Compound & Symmetry & Case & Method & Remark & Result & lab value \\
\hline
PbTaSe$_2$ & P-6m2 & - & GGA-PBE & - & average DOS within approximately ±0.2 eV of the Fermi level 0.362 states/eV per atom; average Fermi velocity 5.154 10⁵ m/s & - \\
ordered W$_{0.5}$Mo$_{0.5}$Se$_2$ & P-6m2 & uniaxial strain ε = -1.5% along [0001] & PBE+D3(BJ) & - & avg. transverse strain ε$_T$ 0.099 % & - \\
PdSi & I4/mcm & - & GGA-PBEsol & - & theoretical energy band gap 0.0 eV & PdSi (B31, Pnma): band gap = 0 eV (a metal, no gap) \\
AlCoO$_3$ & R-3 & under 6 GPa pressure & MS2 & doubtful & harmonic mean of the directional hole effective masses 3.781 mₑ & - \\
Sn$_4$Rh$_6$YLa & P6/mmm & - & GGA-PBE & - & mass density 9.041 g/cm3; ⟨d$_{NN}$⟩ 2.774 Å; a 5.834 Å; cell parameter along the c axis 8.227 Å; average nearest-neighbor distance at the 8-coordinate Rh site 2.788 Å & - \\
MgCsF$_3$ & Pm-3m & under biaxial strain of +2.4% in the (001) plane & GW (G0W0 from PBE) & - & theoretical energy band gap 10.3 eV & - \\
ordered GaP$_{0.2}$As$_{0.6}$Sb$_{0.2}$ & R3m & - & GFN1-xTB (tight binding) & - & elastic stiffness coefficient c$_{44}$ 24.73 GPa; Poisson's ratio (Voigt–Reuss–Hill average) 0.307; empirically estimated Vickers hardness 3.924 GPa; v$_L$ (polycrystal) 4.365 km/s; aggregate shear-wave velocity V$_S$ 2.305 km/s; Debye temperature derived from elastic moduli 263.6 K & - \\
face-centered cubic Ir & - & - & LAK & - & average DOS within approximately ±0.2 eV of the Fermi level 0.896 states/eV per atom; average Fermi velocity 8.049 10⁵ m/s; G$_H$ 216.4 GPa; isotropic Young's modulus in the Voigt–Reuss–Hill (VRH) scheme 530.8 GPa; elastic stiffness coefficient c$_{11}$ 559.5 GPa; elastic stiffness coefficient c$_{12}$ 204.9 GPa & shear modulus = 200 GPa, Young's modulus = 530 GPa (fcc, approximate), C11 = 580 GPa (fcc, 298 K), C12 = 249 GPa (fcc) \\
ordered PdSi$_{0.5}$Ge$_{0.5}$ & P2$_1$ & uniaxial strain ε = -2% along [010] & GGA-PBE & - & volume per atom 16 Å³/atom & - \\
NbC & Fm-3m & fixed HfC cell & PET-MAD-S 1.6 (machine-learned potential) & - & v$_L$ (polycrystal) 7.779 km/s; aggregate shear-wave velocity V$_S$ 4.462 km/s; Debye temperature derived from elastic moduli 635.8 K & unstrained NbC (Fm-3m): Debye temperature = 790 K (calorimetric, T³ term of the low-temperature heat capacity) \\
NbW$_2$S$_5$Se & - & nanosheet & GGA-PBEsol & - & average DOS within approximately ±0.2 eV of the Fermi level 0.338 states/eV per atom & - \\
4H diamond (C) & - & uniaxial strain ε = +0.8% along [0001] & rSCAN & - & theoretical minimum direct band gap 5.525 eV & unstrained C (Fd-3m): smallest direct gap = 7.3 eV (ultraviolet reflectance with Kramers-Kronig analysis) \\
SnZrSe$_4$ & P2/m & under biaxial strain of -3% in the (100) plane & PBE+D3(BJ) & - & volume per atom 24 Å³/atom & - \\
MgTe & P6$_3$mc & uniaxial strain ε = +3% along [11-20] & GGA-PBE & - & theoretical energy band gap 2.4 eV & unstrained MgTe (phase not stated): band gap = 3.5 eV (approximate value) \\
AlPtTa$_6$ & Pm-3 & - & GGA-PBEsol & - & volume per atom 17 Å³/atom & - \\
CsCl-type AuCs & - & - & CHGNet 0.3.0 (machine-learned potential) & without LO-TO splitting & highest-frequency Γ mode without LO–TO splitting 26 cm-1 & - \\
Sr$_2$LiGe$_3$ & Pnnm & uniaxial strain ∥ [010]: -3%, transverse dimensions constant & GGA-PBEsol & - & ⟨d$_{NN}$⟩ 2.744 Å; shortest center-to-vertex distance in the Li coordination polyhedron 2.735 Å; longest Li–neighbour distance in the first coordination sphere 2.874 Å & - \\
beta-quartz SiO$_2$ & - & uniaxial strain ε = +3% along [1-100] & CHGNet 0.3.0 (machine-learned potential) & - & strain energy 4.181 meV atom⁻¹; longitudinal stress in uniaxial tension (+) or compression (−) 3.296 GPa & - \\
RuHfPb$_2$O$_6$ & P4/mmm & - & GGA-PBEsol & doubtful & frequency of the lowest Γ-point optical mode (negative values denote imaginary frequencies) -103.7 cm-1 & - \\
rock-salt AgCl & Fm-3m & under 1 GPa pressure & r²SCAN & - & volume per atom 21 Å³/atom & AgCl (Fm-3m) at ambient pressure: volume = 21.33 Å³/atom (diffraction) \\
Cs2Pb2Cl3Br3 & Pmm2 & - & optB88-vdW & - & harmonic mean of the directional hole effective masses 0.177 mₑ & - \\
ZnCuMgO$_3$ & P3m1 & - & MACE-MPA-0 (machine-learned potential) & - & G$_H$ 31.29 GPa; isotropic Young's modulus in the Voigt–Reuss–Hill (VRH) scheme 86.14 GPa; elastic stiffness coefficient c$_{11}$ 182.9 GPa; elastic stiffness coefficient c$_{12}$ 100.5 GPa; elastic stiffness coefficient c$_{13}$ 76.94 GPa; elastic stiffness coefficient c$_{33}$ 173.7 GPa & - \\
TiPbBr$_6$ & - & nanosheet, +3.2% uniaxial strain along the shortest lattice vector, other dimensions fixed & DFT-LDA & - & ionization potential 6.9 eV & - \\
InP & R-3m & at 12 GPa & DFT-LDA & - & theoretical energy band gap 0.3 eV & InP (phase not stated) at ambient pressure: band gap = 1.35 eV (direct, approximate) \\
Au4Si3 & R-3m & - & PBE+D3(BJ) & - & average DOS within approximately ±0.2 eV of the Fermi level 0.350 states/eV per atom & - \\
MgLiAs & P4/nmm & - & PET-OMat-S (machine-learned potential) & - & frequency of the lowest Γ-point optical mode (negative values denote imaginary frequencies) 108.1 cm-1 & - \\
LiAu2SbI6 & P4/m & - & GGA-PBE & without LO-TO splitting & highest-frequency Γ mode without LO–TO splitting 329 cm-1 & - \\
CuPtGe$_2$ & Pnnm & - & GGA-PBE & - & average DOS within approximately ±0.2 eV of the Fermi level 0.343 states/eV per atom & - \\
PbSiC$_2$ & P3m1 & under biaxial strain of -0.5% in the (10-10) plane & PET-OMat-S (machine-learned potential) & - & frequency of the lowest Γ-point optical mode (negative values denote imaginary frequencies) 137.5 cm-1 & - \\
CdO & - & sheet, +1.2% biaxial strain in its plane & DFT-LDA & doubtful & strain energy 6.895 meV atom⁻¹; mean normal membrane stress (tension positive) 1.893 N/m & - \\
CoFeB & Amm2 & uniaxial strain ε = +3% along [100] & PET-OMat-S (machine-learned potential) & - & volume per atom 9 Å³/atom & - \\
Bi & Im-3m & - & PET-MAD-S 1.6 (machine-learned potential) & - & volume per atom 31 Å³/atom & Bi (R-3m): volume = 35.39 Å³/atom (diffraction) \\